monoclinic Ag$_2$HgGeTe$_3$S (Cm), (11$\bar{2}$) surface plane
functional: r2SCAN+rVV10
γ$_{surf}$: 0.39 J/m²

CoNiSi (Pnma), (100) surface
functional: r2SCAN
γ$_{surf}$: 2.12 J/m²

tetragonal Sm$_3$Mg$_2$In (P4/mmm)
functional: r2SCAN
density: 5.99 g cm⁻³
signed distance to the hull of all other phases (positive above): 27 meV atom⁻¹
density of states at the Fermi level: 1.01 per eV per atom

rhombohedral Ta$_2$Al$_4$C$_5$ (R$\bar{3}$m)
functional: r2SCAN
density: 7.15 g cm⁻³
signed distance to the hull of all other phases (positive above): 43 meV atom⁻¹
cohesive energy: 6.55 eV/atom
density of states at the Fermi level: 0.13 per eV per atom

orthorhombic Ga$_4$Te$_3$ (Pnnm)
functional: r2SCAN+rVV10
r2SCAN BTE mean free path Λ$_{50}$ at 50% thermal conductivity accumulation at 300 K: 31.8 nm
mean κ$_{lat}$ at 300 K with no phonon–isotope scattering (r2SCAN phonon BTE): 1.11 W/(m·K)
Γ$_{4ph}$/Γ$_{total}$ of heat-carrying phonons at 300 K (r2SCAN, BTE): 14.0 %

monoclinic Ca$_5$VO$_6$ (C2/m), (131) surface plane
functional: r2SCAN
valence band maximum below the vacuum level: 1.65 eV

monoclinic Ag$_2$TiTe$_3$ (C2/m)
functional: Boltzmann equation in r2SCAN
fraction of the phonon thermal conductivity carried by interband tunneling at 300 K (r2SCAN BTE): 14.67 %
κ$_{ph}$ anisotropy ratio (max/min, 300 K, r2SCAN-BTE): 1.51
lowest directional κ$_L$ at 300 K (r2SCAN, phonon BTE): 0.62 W/(m·K)
⟨Γ/ω⟩ (phonon BTE, r2SCAN, 300 K): 6.08 %
average κ$_L$ (r2SCAN, 300 K): 0.815 W/(m·K)

CsInI₂ (#14)
functional: strained cells' levels (r2SCAN, without spin-orbit coupling)
electron deformation potential: 1.8 eV

CsTbCdSe3 (Cmcm)
functional: Boltzmann equation in r2SCAN
fraction of the phonon thermal conductivity carried by interband tunneling at 300 K (r2SCAN BTE): 7.56 %
κ$_{ph}$ anisotropy ratio (max/min, 300 K, r2SCAN-BTE): 3.86
lowest directional κ$_L$ at 300 K (r2SCAN, phonon BTE): 0.43 W/(m·K)
⟨Γ/ω⟩ (phonon BTE, r2SCAN, 300 K): 2.44 %
average κ$_L$ (r2SCAN, 300 K): 1 W/(m·K)

hexagonal Dy$_2$Sc (P6$_3$/mmc)
functional: optB86b-vdW
average volume per atom: 27.9 Å³ per atom

tetragonal TcCo (P4/mmm)
functional: r2SCAN
maximum on-site magnetic moment: 1.36 μ_B
saturation magnetization: 0.67 T
abs((N_↑ − N_↓)/(N_↑ + N_↓)) at E$_F$: 34 %
energy change from FM to the most stable non-FM ordering: 67 meV per magnetic atom

cubic LaAlO$_3$ (Pm$\bar{3}$m)
functional: HSE06
calculated energy gap: 4.86 eV
measured: LaAlO3 (amorphous): band gap = 5.6 eV

tetragonal Fe$_5$Sn$_2$B (I4/mcm), (110) surface plane
functional: r2SCAN
γ$_{surf}$: 0.75 J/m²

orthorhombic Sc$_3$P$_2$Te (Immm)
functional: r2SCAN
average volume per atom: 20.9 Å³ per atom

tetragonal Ag$_2$BeSnS$_4$ (I$\bar{4}$2m)
functional: AMSET without the carriers' screening of phonons (r2SCAN's bands fitted to HSE06's, with spin-orbit coupling)
POP share of the total electron scattering rate at 600 K (pure crystal): 96 %
ratio of the maximum n-type power factor along the best axis to the worst-axis power factor at the same carrier concentration (AMSET, 600 K): 2.1
maximum n-type power factor along the best axis at 600 K (AMSET): 5.6 μW/(cm K²)
electron conductivity σ$_n$ at 600 K (10¹⁹ electrons/cm³, AMSET): 89 S/cm
electron mobility at n = 10¹⁹ cm⁻³ and 600 K (AMSET): 55 cm²/(V s)

monoclinic Bi$_3$FeO$_7$ (P2$_1$)
functional: Boltzmann equation in r2SCAN+U
remark: without scattering by spins
κ$_L$,max/κ$_L$,min at 300 K from the r²SCAN+U phonon BTE: 1.37
r2SCAN+U BTE phonon thermal conductivity κ$_{ph}$ in the direction of poorest heat conduction at 300 K: 1.58 W/(m·K)
average κ$_{lat}$ (r2SCAN+U, 300 K): 1.90 W/(m·K)

orthorhombic Tl$_2$SnO$_3$ (Pnma), (101) surface plane
functional: r2SCAN
valence band maximum below the vacuum level: 4.69 eV

orthorhombic Cs$_2$CrO$_4$ (Pnma)
functional: HSE06 with independent particles, at long wavelengths
zero-frequency IPA birefringence from the HSE06 band structure: 0.009
long-wavelength refractive index (HSE06-IPA): 1.81
measured: refractive index = 1.762 (powder, at 589 nm, greatest principal value, grain immersion in white light)

tetragonal Ta$_5$SeS (I4mm), spin-orbit: if heavy
functional: the Boltzmann equation for a metal (r2SCAN, scaled by Ziman's formula, with PBEsol's spin-orbit correction)
phonon-limited resistivity at 77 K from the Ziman formula (r2SCAN, including any spin-orbit correction): 10.02 μΩ cm

TiO$_2$-II (Pbcn)
functional: r2SCANh
remark: without LO-TO splitting
ω$_{max}$(Γ): 840 1/cm
measured: TiO2 (rutile, P42/mnm): highest zone-centre phonon = 826 cm⁻¹ (Raman-active B2g mode)

CsCr2Te4 (P2/m)
functional: r2SCAN+DMFT at 600 K with a fixed double counting, paramagnetic, with an assumed rate for phonons
remark: with mostly assumed scattering
electrical resistivity at 600 K from dynamical mean-field theory: 234 μΩ cm
thermopower at 600 K from DMFT: -21.2 μV K⁻¹

2H-YCuO$_2$, temperature: 300, mass of: Y, mass: 175.0
functional: Boltzmann equation in r2SCAN, with Y's mass set to 175
coherence fraction κ$_C$/(κ$_P$ + κ$_C$) at 300 K from r2SCAN BTE calculations with one element's mass modified: 0.97 %
four-phonon scattering fraction for heat-carrying modes at 300 K from the Boltzmann transport equation with r2SCAN and an altered atomic mass for one element: 11.2 %
mean free path above which phonons carry half of the heat at 300 K (Boltzmann transport equation, r²SCAN, altered mass for one element): 164.3 nm
a-axis lattice thermal conductivity κ$_{lat}$ at 300 K with mass substitution on one element (r2SCAN, phonon BTE): 19.54 W/(m·K)
b-direction κ$_{ph}$ at 300 K from the Peierls–Boltzmann equation at the r²SCAN level, with one element assigned a different atomic mass: 19.54 W/(m·K)
c-axis lattice thermal conductivity at 300 K from the Boltzmann transport equation in r2SCAN with the atomic mass of one element altered: 21.08 W/(m·K)

MnCoAs (Pnma)
functional: r2SCAN
average volume per atom: 13.3 Å³ per atom

V6CoNi (Pm-3), (312) surface, no spin
functional: r2SCAN
work function: 4.02 eV